Computed values

Q: What does DFT-PBEsol give for a nanosheet of In6TeS5 (uniaxial Δa/a0 = +1.5%, with a the shortest lattice vector)?
A: The electron effective mass is 0.22 electron masses.

Q: What does DFT (LDA) give for LuSi2TaO8 (#119)?
A: The formation energy is -3.4 eV per atom.

Q: What does rigid-ion Morse (force field) give for LiNbO3-type MnSnO3 ((0001) in-plane biaxial strain of -4.5%)?
A: The volume is 11 Å³ per atom.
When unstrained MnSnO3 (R-3) is measured, the volume is 12.02 Å³/atom (diffraction).

Q: What does DFT-PBEsol give for AuTe2I (#51)?
A: The volume is 30 Å³ per atom.
Experiment gives it a volume of 30.24 Å³/atom (diffraction).

Q: What does HSE06@PBE give for LaYAl2O6 (#155) ((0001) in-plane biaxial strain of -0.5%)?
A: The calculated smallest direct gap is 6.711 eV.

Task: estimate the DFT (LDA) result for InAlNSb (#160) ((0001) in-plane biaxial strain of -2%).
Answer: volume 20 Å³ per atom

Q: What does TPSS give for PtPdSi2 (Pmn21) (-2% biaxial strain in the (001) plane)?
A: The density of states within about 0.2 eV of the Fermi level is 0.295 states/eV per atom.

Task: estimate the DFT-PBEsol result for SbBN2 (Pmmn) (at 3 GPa).
Answer: density of states within about 0.2 eV of the Fermi level 0.281 states/eV per atom

Q: What does rev-vdW-DF2 give for CoPt2NiSi4 (#6) (remark: doubtful: the average over energy may be far from the value at the Fermi level itself, and can even change the other way)?
A: The density of states within about 0.2 eV of the Fermi level is 0.302 states/eV per atom.

Q: What does PET-OMAD-S+D3(BJ) (machine-learned potential) give for Hg6SeS2Te3 (P31m) (-0.75% biaxial strain in the (10-10) plane)?
A: The energy relative to the unstrained cell is 0.557 meV/atom and the mean in-plane stress, positive in tension is -0.403 GPa.

Task: estimate the PBE+D3(BJ) result for WS2 (#194) ((0001) in-plane biaxial strain of +3%) (remark: without LO-TO splitting).
Answer: highest zone-center phonon 423 cm⁻¹
Experimentally, WS2 (P63/mmc) has a highest zone-centre phonon of 438 cm⁻¹ (at 300 K, by infrared reflectance, on a pressed pellet).

Q: What does DFT-PBE give for SrTi2HfO6 (R32) (at 1.5 GPa)?
A: The change in volume is -1.051 %.

Q: What does SCAN give for RuAl2 (#139) (under uniaxial strain of +1% in the [100] direction)?
A: The energy relative to the unstrained cell is 1.145 meV/atom and the uniaxial stress, positive in tension is 2.693 GPa.

Q: What does vdW-DF-C09 give for TaMo3S8 (#44) (under uniaxial strain of -1% in the [010] direction)?
A: The density of states within about 0.4 eV of the Fermi level is 0.229 states/eV per atom.

Task: estimate the DFT-PBE result for CrNiTe2 (#160).
Answer: volume 26 Å³ per atom

Task: estimate the PBE+D3(BJ) result for Zn3In2S6 (#156) ((0001) in-plane biaxial strain of +1.2%).
Answer: lowest optical phonon at the zone centre (negative if imaginary) 31.61 cm⁻¹

Task: estimate the DFT-PBEsol result for BaTaO3 (#221) (in the unit cell of BaPaO3).
Answer: density of states within about 0.2 eV of the Fermi level 0.336 states/eV per atom

Task: estimate the hybrid DFT (HSE06) result for SiSSe (#156) (in the unit cell of GeSSe).
Answer: calculated smallest direct gap 2.137 eV

Task: estimate the DFT-PBE result for Sr6GaN5 (P63/mcm).
Answer: electron effective mass 0.29 electron masses

Q: What does DFT (LDA) give for a nanosheet of RuO2?
A: The density of states within about 0.2 eV of the Fermi level is 0.974 states/eV per atom and the mean in-plane Young's modulus of the sheet is 38.99 N/m.

Task: estimate the HSE06@PBE result for H4NF (P63mc) (+0.5% biaxial strain in the (0001) plane).
Answer: calculated smallest direct gap 8.491 eV

Task: estimate the PBE+D3(BJ) result for Bi6TeSe5 (#156) ((0001) in-plane biaxial strain of -1%).
Answer: lattice constant a 4.210 Å, lattice constant c 23.13 Å, density 8.307 g/cm³, mean distance to the nearest neighbour 2.958 Å, shortest distance from Te to its first shell of neighbours 3.044 Å and longest distance from Te to its first shell of neighbours 3.044 Å

Task: estimate the PBE+D3(BJ) result for InTaAs2Cl2 (#6) ((001) in-plane biaxial strain of -1.6%).
Answer: longest distance from As to its first shell of neighbours 2.668 Å and strain normal to the (001) plane 0.690 %

Task: estimate the PET-MAD-S 1.6 (machine-learned potential) result for LiPdZn2 (#225) (at 5 GPa).
Answer: volume 13 Å³ per atom

Task: estimate the DFT-PBEsol result for Ti2CSn MAX phase ((0001) in-plane biaxial strain of +1.6%, no out-of-plane cell relaxation).
Answer: mean distance to the nearest neighbour 2.346 Å, shortest distance from Ti to its first shell of neighbours 2.142 Å and longest distance from Ti to its first shell of neighbours 2.142 Å

Q: What does rev-vdW-DF2 give for InB3N4 (#44) (at 3 GPa)?
A: The lattice constant a is 2.684 Å, the lattice constant b is 11.65 Å, the lattice constant c is 5.127 Å, the density is 4.210 g/cm³, the mean distance to the nearest neighbour is 1.526 Å and the mean distance from the In site to its 3 nearest neighbours is 1.887 Å.

Q: What does DFT-PBE give for RuAg (P-6m2)?
A: The volume is 16 Å³ per atom.

Task: estimate the hybrid DFT (HSE06) result for In2AlAs3 (#156) (in the unit cell of In2AlP3).
Answer: calculated band gap 1.5 eV

Q: What does DFT-PBEsol give for PdAu (R-3m) (+0.5% biaxial strain in the (0001) plane)?
A: The density of states within about 0.2 eV of the Fermi level is 0.656 states/eV per atom, the mean Fermi velocity is 5.074 10⁵ m/s, the energy relative to the unstrained cell is 0.649 meV/atom and the mean in-plane stress, positive in tension is 1.313 GPa.

Task: estimate the rSCAN result for Na2PdC2 (#164).
Answer: hole mass (harmonic mean over directions) 0.763 m_e

Q: What does DFT (r2SCAN) give for a sheet of Cu2WS4 (+2% biaxial strain in its plane) (remark: doubtful)?
A: The lowest optical phonon at the zone centre (negative if imaginary) is 98.83 cm⁻¹.

Q: What does DFT-PBEsol give for NiCu3Al4 (#47) (under uniaxial strain of +3.6% in the [100] direction) (remark: doubtful: the k-mesh, or the interpolation on it, may be too coarse)?
A: The density of states within about 0.2 eV of the Fermi level is 0.214 states/eV per atom.